Calculated properties

PbBi2TiO6 (space group R3) was studied in B3PW91, where its calculated energy gap equals 3.64 eV. NbMoAs2 (space group P3m1) was studied in HSE12s, where its calculated energy gap equals 0.00 eV. Within r2SCAN+D4, In2Al3As2Sb3 (space group R3m) (remark: doubtful: the gap is so narrow that the bands may be crossed or inverted) is found to have a calculated energy gap of 0.05 eV. Within HSE, L12 Ni3Sn (biaxial ε∥ = +1.5%, (001) plane) is found to have a calculated energy gap of 0.00 eV. When unstrained Ni3Sn (P63/mmc) is measured, the band gap is 0 eV (metallic, no gap). BaMgSF2 (space group P4mm) was studied in r²SCAN, where its calculated energy gap equals 3.84 eV. Within DD-RSH-CAM+SOC, Mg2CdSe2Te (space group Cmc2_1) (uniaxial [100] strain of -2%) is found to have a calculated energy gap of 3.13 eV. Mg4PdGa (space group I422) was studied in HSE12s+SOC, where its calculated energy gap equals 0.00 eV. Within LDA, Mo5GeSi4 (space group P4/mmm) is found to have a calculated energy gap of 0.00 eV. HfSeTe (space group P3m1) (biaxial ε∥ = +2%, (0001) plane) was studied in HSE12s, where its calculated energy gap equals 0.61 eV. SiGe5 (space group Imm2) was studied in HSEsol, where its calculated energy gap equals 0.98 eV. Cs2Ag2Si3C (space group Pmm2) was studied in GGA-PBEsol, where its calculated energy gap equals 0.85 eV. Within r2SCAN+SOC, Ba4Y3LuO10 (space group Cm) (biaxial ε∥ = -2%, (010) plane) is found to have a calculated energy gap of 2.99 eV. hafnium triselenide (HfSe3) (space group P2_1/m) (+1.5% axial strain along [010] at fixed cross-section) was studied in LDA, where its calculated energy gap equals 0.32 eV. Experiment gives unstrained HfSe3 (ZrSe3 type, P21/m) an optical gap of 1.02 eV (diffuse reflectance spectroscopy). Within LDA, TaMo3N4 (space group P-3m1) is found to have a calculated energy gap of 0.00 eV. half-Heusler TiPtGe (uniaxial [110] strain of -0.75%) was studied in GW (G0W0 from HSE06), where its calculated energy gap equals 1.42 eV. Ga4Si (space group I4/m) was studied in HISS, where its calculated energy gap equals 0.00 eV. ZrTi2Se6 (space group P-3m1) was studied in HSE12s (remark: doubtful), where its calculated energy gap equals 0.37 eV. Within SCAN0, AuGaSe2 (space group P4_2/m) (biaxial ε∥ = -1%, (110) plane) is found to have a calculated energy gap of 4.26 eV. Within HSE, Al2STeSe (space group Cc) is found to have a calculated energy gap of 3.37 eV. Al4P2AsSb (space group Amm2) (biaxial ε∥ = +1.5%, (001) plane) was studied in HSE, where its calculated energy gap equals 1.29 eV. Mn3Ge (space group I4/mmm) ((100)-plane biaxial strain: +1%, cell clamped out of plane) was studied in EV93 (remark: not the ground state), where its calculated energy gap equals 0.00 eV. As measured, unstrained Mn3Ge (phase not stated) has a band gap of 0 eV (a metal, no gap). Within HISS, MoZn2Al (space group P4/mmm) (applied [100]–[001] shear of +3%) is found to have a calculated energy gap of 0.00 eV. TiZrVSe6 (space group R3) (on the lattice of TiZrSnSe6) was studied in r²SCAN, where its calculated energy gap equals 0.00 eV. Within HSEsol+SOC, Y5Mg (space group P-6m2) (on the lattice of Ca5Mg) is found to have a calculated energy gap of 0.00 eV.